DFT results

Within PBE0@PBE, ordered Cd₀.₅Hg₀.₂₅Zn₀.₂₅S in P3m1, #156 (P3m1 configuration, 10% heteroatomic pairs) is found to have a calculated energy gap of 2.27 eV.
Within DFT (PBEsol), AsSb in R3m, #160 is found to have a calculated energy gap of 0.00 eV. Experiment gives it a band gap of 0 eV (metallic, no gap).
Within DFT (r2SCAN), Nb₂MoO₆ in P4₂/mnm, #136 (uniaxially strained by -1.5% along [001]) is found to have a calculated energy gap of 0.00 eV.
Within optB88-vdW, ordered PbSnTe₀.₅S₀.₅Se in P4/mmm, #123 (biaxially strained by +1.5% in the (100) plane) is found to have a calculated energy gap of 0.00 eV.
cubic WO₃ (-3% (110) biaxial strain, out-of-plane dimension fixed) was studied in WC, where its calculated energy gap equals 0.59 eV. Experimentally, unstrained WO3 (monoclinic, P21/c) has a band gap of 2.61 eV (powder, UV-vis diffuse reflectance).
La₄N₂O₃ in P6̄m2, #187 was studied in LAK, where its calculated energy gap equals 0.45 eV.
Within DFT (r2SCAN), CsYAg₈ in C2/m, #12 is found to have a calculated energy gap of 0.00 eV.
Ti₃HfCN₃ in R3m, #160 was studied in DFT (PBEsol), where its calculated energy gap equals 0.00 eV.
Pt₃NiGeSi₃ in Pm, #6 (ε = +3% along [001], all other strain components zero) was studied in DFT (PBEsol), where its calculated energy gap equals 0.00 eV.
Within HSE06@PBE, ordered Hf₀.₇₅Zr₀.₂₅O₂ in Pmm2, #25 (biaxially strained by -0.8% in the (100) plane) is found to have a calculated energy gap of 6.36 eV.
LiPN2 in I-42d (-1.5% biaxial strain in the (001) plane) was studied in DFT (r2SCAN), where its calculated energy gap equals 4.30 eV.
Within r2SCANh, Li₂TaAsO₆ in R3̄, #148 is found to have a calculated energy gap of 3.96 eV.
Within hybrid DFT (HSE06), Ba₃In₂O₆ in I4/mmm, #139 (uniaxially strained by -2.4% along [001]) is found to have a calculated energy gap of 2.23 eV. When unstrained Ba3In2O6 (tetragonal, I4/mmm) is measured, the band gap is 2.8 eV (powder).
BSi₂N in Pmm2, #25 was studied in AM05, where its calculated energy gap equals 0.00 eV.
Within GW (G0W0 from PBE), B₃PAs₂ in Imm2, #44 (biaxially strained by +1.6% in the (100) plane) is found to have a calculated energy gap of 1.70 eV.
InAlN2 in P3m1 (+1.5% biaxial strain in the (0001) plane, other dimensions held) was studied in AM05, where its calculated energy gap equals 0.88 eV. In the lab, Al0.5In0.5N (alloy, wurtzite, P63mc) shows an optical gap of 2.56 eV (film, sputtered on sapphire, degenerate n-type 10^20-10^21 cm-3, Burstein-Moss shifted).
HfSi in Fm-3m was studied in DFT (r2SCAN), where its calculated energy gap equals 0.00 eV.
W₂NbCN₂ in P3m1, #156 was studied in optB88-vdW, where its calculated energy gap equals 0.00 eV.
A sheet of Sb₂S₃ was studied in DFT (PBEsol), where its calculated energy gap equals 0.64 eV.
LaLuO₃ in P3m1, #156 (uniaxially strained by +1.5% along [112̄0]) was studied in HSE06@PBE (remark: doubtful: the k-points may have missed a band edge, or a crossing of bands), where its calculated energy gap equals 5.99 eV. Experiment gives unstrained LaLuO3 (perovskite, Pnma) an optical gap of 5.6 eV.
Within MS2, Ni2AgSn in Fm-3m (+3% uniaxial strain along [111], other dimensions held) is found to have a calculated energy gap of 0.00 eV.
cubic perovskite LaAlO₃ was studied in HSE06@PBE, where its calculated energy gap equals 5.16 eV. As measured, LaAlO3 (amorphous) has a band gap of 5.6 eV.
InGa2Al3As6 in Pm (+1.5% shear strain between [010] and [001]) was studied in HSE06@PBE, where its calculated energy gap equals 1.47 eV.
TaMoTe₄ in P6̄m2, #187 was studied in DFT (PBE), where its calculated energy gap equals 0.00 eV.